DFT results

r2SCAN+D3 predicts that Y5Pb3 (P63/mcm) has a volume per atom of 29 Å³/atom.

HSEsol gives CuCaP2O7 (P21/c, #14) an enthalpy of formation of -2.4 eV atom⁻¹.

HISS gives Li2SO4·H2O (P21) (on the r2SCAN structure) a computed minimum direct band gap of 8.76 eV.

B3LYP predicts that rutile-type NiF2 has an enthalpy of formation of -2.5 eV atom⁻¹. When it is measured, the formation enthalpy is -651.4 kJ/mol (298 K).

vdW-DF3-opt2 gives bcc V a vL of 5.96 km/s, a S-wave velocity VS of 2.11 km/s and a TD of 288 K. Measurements on it find a longitudinal speed of sound of 6.078 km/s (cubic, 0 K), a transverse speed of sound of 2780 m/s (bcc) and a Debye temperature of 383 K (A2).

r2SCAN-L predicts that AsSeI (P21/c, #14) has an enthalpy of formation of -0.2 eV atom⁻¹.

rev-vdW-DF2 gives SrHI3O9 (P21/c, #14) a volume per atom of 15 Å³/atom.

r2SCAN gives MnNi (P4/mmm) a volume per atom of 12 Å³/atom. When it is measured, the volume is 11.89 Å³/atom (diffraction).